| Formula | Symmetry | Case | Method | Result | experiment |
|---|---|---|---|---|---|
| YSb3Se6 | P2_1/m, no. 11 | - | HSE06 with spin-orbit coupling | HSE06 direct–fundamental gap difference including SOC 0.06 eV; decrease in the HSE06 bandgap on including SOC 0.07 eV | - |
| monoclinic silver antimony sulfide | C2/c, no. 15 | (101)-oriented surface | r2SCAN+rVV10 | E_vac − E_VBM 5.17 eV | - |
| LiAuI4 | P21/c | - | r2SCAN+D4 | cell volume per atom 34.0 Å³ per atom | volume 33.09 Å³/atom (diffraction) |
| CoPd2 | Immm | - | r²SCAN | modulus of rigidity 60 GPa; Young's modulus 160 GPa | - |
| LuMoO4 | P-1 | - | HSE06 | theoretical smallest direct band-gap energy Eg,dir 2.09 eV; density 7.33 g/cm^3; energy relative to competing phases 86 meV atom⁻¹ | - |
| K3Au5In | Imma | - | r²SCAN | net magnetization 0.00 μB per atom | - |
| AgCdF6 | P-1 | - | r2SCAN+rVV10 | cell volume per atom 13.5 Å³ per atom | - |
| Nb3N | Pnma | dilute F solute | LDA | heat of solution of fluorine on the nitrogen sublattice -1.68 eV; ΔH_sol(F on N site) at saturation 2.50 eV; relaxation volume of F on the N site 2.1 Å3 | - |
| La2NiO4 | P4_2/ncm, no. 138 | (113)-oriented surface | r2SCAN+U | surface energy γ 1.19 J m-2 | - |
| Ba3ScBi3 | Cmce, no. 64 | vanadium substitutional on Sc | r2SCAN+rVV10, against HSE06's band edges | donor ionization energy ΔED from the conduction band edge 1.02 eV; acceptor charge transition level referenced to the VBM 0.76 eV; depth of the deepest CTL from the closest band edge 0.48 eV | - |
| Ge4Te3Se | P-1 | - | r2SCAN+D4 | exfoliation energy 22.4 meV/Å^2; monolayer ionization potential 4.332 eV; total magnetic moment per area of an isolated single layer 0 μB per nm²; theoretical minimum vertical gap of the isolated monolayer minus its band gap 0.00 eV; theoretical band gap increase from bulk to freestanding monolayer 0.42 eV | - |
| Au2BiSb3 | R-3, no. 148 | - | r²SCAN | bulk elastic modulus 78 GPa | - |
| NaGeSb | P63mc | (10-10) surface | r²SCAN | surface energy γ 0.57 J m-2 | - |
| Pm4HgSe3 | I4/mmm, no. 139 | - | r²SCAN | bulk elastic modulus 73 GPa | - |
| SrMg3Ag2 | P6/mmm | - | r2SCAN+rVV10 | net magnetization 0.00 μB per atom | - |
| SrNb2O4 | Pbcm, no. 57 | - | r²SCAN | density 5.97 g/cm^3; energy relative to competing phases -28 meV atom⁻¹; atomisation energy per atom 6.61 eV/atom | - |